Computed values

Si2CGe (Pm, monoclinic), -1.5% biaxial strain in the (001) plane by PBE → V/N 14.9 Å³/atom
BaCoSO (Cmcm), +2% biaxial strain in the (100) plane by PBEsol+U → total magnetic moment per atom 0.75 μB/atom
α′-CoFe by PBE → total magnetic moment per atom 2.27 μB/atom [experimental value: saturation moment per atom 2.5 μB (ordered CsCl type, 298 K, atomically ordered, approximate value)]
Hf3Nb3C2N4 (C2/m, monoclinic), C2/m order with 50% unlike pairs by PET-OMat-S (machine-learned potential) → V/N 11.6 Å³/atom
ordered Hf0.5Zr0.5N (C2/m, monoclinic) by PBE → heat of formation -1.76 eV atom⁻¹
VNi3 (I4/mmm, tetragonal), on the lattice of VPd3 by LDA → total magnetic moment per atom 0.00 μB/atom
ordered In0.25Ga0.25Al0.5P (Pm, monoclinic), +1.5% uniaxial strain along [010] by GFN1-xTB (tight binding) → strain energy per atom 1.455 meV/atom, σ_uniaxial (tensile > 0) 1.360 GPa
BaPbBr6 (R-3m) by LDA (VWN) → calculated E_gap 0.00 eV
cubic BAs (F-43m), -2.4% biaxial strain in the (001) plane, other dimensions held by RPBE (remark: without LO-TO splitting) → highest-frequency Γ mode without LO–TO splitting 694 1/cm [experimental value: unstrained BAs (zinc blende, F-43m): highest zone-centre phonon 698 cm⁻¹ (single crystal, 294 K, Raman spectroscopy)]
La2ScAlO6 (P4/mmm), at 4 GPa by r2SCAN → a-axis length 3.922 angstrom, cell parameter along the c axis 7.711 angstrom, calculated density 6.239 g/cm3, average nearest-neighbour interatomic distance 2.062 angstrom, min. Sc–1NN distance 1.961 angstrom, largest Sc–ligand distance in the first coordination shell 2.053 angstrom
Sr2GeMnO6 (P-3m1, trigonal), at 1.5 GPa by PBEsol (remark: not the ground state) → V/N 12.2 Å³/atom
InGaO3 (Cm, monoclinic), -1.6% biaxial strain in the (010) plane by PBEsol → a-axis length 12.34 angstrom, b lattice parameter 3.261 angstrom, cell parameter along the c axis 5.928 angstrom, calculated density 6.559 g/cm3, average nearest-neighbour interatomic distance 1.932 angstrom, min. In–1NN distance 1.998 angstrom
CdMnTe2 (P-3m1) by WC → calculated E_gap 0.00 eV [experimental value: CdMnTe2 (alloy, F-43m): band gap 2.2 eV (293 K, optical absorption edge)]
CuAsH4 (Cmmm), at 4 GPa by rev-vdW-DF2 → total density of states (TDOS) at E_F 0.185 states/eV per atom
zirconium(IV) molybdate (ZrMo2O8) (P-3m1, trigonal), +0.75% biaxial strain in the (0001) plane by PET-OMat-S+D3(BJ) (machine-learned potential) → V/N 16.4 Å³/atom [experimental value: unstrained ZrMo2O8 (C2/c): volume 13.00 Å³/atom (diffraction)]
Ba2NiMoO6 (Fm-3m, cubic), on the lattice of Sr2NiMoO6 by PBEsol → largest single-site spin moment (m_max) 1.563 μ_B [experimental value: Ba2NiMoO6 (Fm-3m): ordered moment 2.04 μB (for Ni, by neutron diffraction, on a powder)]